DFT results

LaPd5P [P4/mmm, #123] by PBEsol => mean atomic volume 16.6 Å3/atom
Ba2Ir2CoRhB4 [C222, #21] by PBEsol (remark: doubtful: it relaxed to a cell whose proportions differ from the given one's by over 8%) => mean atomic volume 16.6 Å3/atom
RuPt4 [I4/m] by mBEEF => mean atomic volume 14.3 Å3/atom
LiAuC2 [P-6m2] by LDA => mean atomic volume 15.0 Å3/atom
KLiSn2Br6 [R3, #146] by PET-OMat-S (machine-learned potential) => mean atomic volume 34.8 Å3/atom
InAl5As4Sb2 [P3m1, #156] by r²SCAN => mean atomic volume 25.8 Å3/atom
YCu3P2 [P-3m1, #164] by PET-OMAD-S (machine-learned potential) => mean atomic volume 14.4 Å3/atom
Na3AuI2 [I4/mmm] by r²SCAN => mean atomic volume 31.5 Å3/atom
Sr4BiTe2Br [I4/mmm] by PBEsol => mean atomic volume 35.9 Å3/atom
ZrTiGeS6 [P3m1] by HSE06+D3(BJ) => mean atomic volume 19.2 Å3/atom
wurtzite magnesium telluride, at 2 GPa by PET-MAD-S 1.6+D3(BJ) (machine-learned potential) => mean atomic volume 31.5 Å3/atom; vs lab value: MgTe (P63mc) at ambient pressure: volume 33.00 Å³/atom (diffraction)
Ti4MoCu3 [P4mm, #99] by SevenNet-0 (machine-learned potential) => mean atomic volume 15.0 Å3/atom
cubic perovskite lead titanate by PET-MAD-S 1.6 (machine-learned potential) => mean atomic volume 12.2 Å3/atom; vs lab value: PbTiO3 (P4mm): volume 12.62 Å³/atom (298 K, diffraction)
MoCuNi2 [Pmm2, #25] by PBEsol => mean atomic volume 11.9 Å3/atom
Sc2SeP [P63/mmc, #194] by r²SCAN => mean atomic volume 19.7 Å3/atom
ordered InAs0.5Sb0.5 [P4/nmm, #129] by rMS-RPBEl => mean atomic volume 26.5 Å3/atom
manganese [R-3m, #166] by r²SCAN-L => mean atomic volume 10.6 Å3/atom; vs lab value: Mn (I-43m): volume 12.21 Å³/atom (298 K, diffraction)
Mg2CoSn [P63/mmc, #194], +2% uniaxial strain along [11-20] by HSE06 => mean atomic volume 18.0 Å3/atom
β-Ga2Se3 [Cc], +1.5% biaxial strain in the (010) plane by PBEsol => mean atomic volume 24.9 Å3/atom; vs lab value: unstrained Ga2Se3 (Cc): volume 24.56 Å³/atom (diffraction)
TiMo2Si2C5 [P3m1, #156] by vdW-DF-cx => mean atomic volume 11.9 Å3/atom
Ba2Ag5BiSe2S4 [C2/m, #12] by PBEsol => mean atomic volume 23.4 Å3/atom
face-centered tetragonal indium by LDA => mean atomic volume 24.6 Å3/atom; vs lab value: volume 26.14 Å³/atom (diffraction)
Pb2ZnO2BrCl [Cm, #8] by rVV10+U => mean atomic volume 21.5 Å3/atom
NaBaYWO6 [F-43m, #216] by r²SCAN => mean atomic volume 14.3 Å3/atom